Simulation summary

r2SCAN+D3(BJ) gives B1 SrSe a mean atomic volume of 30 A^3/atom. Measurements on it find a volume of 30.23 Å³/atom (diffraction).
RPBE predicts that CSn5 (space group P3m1) has a mean atomic volume of 31 A^3/atom.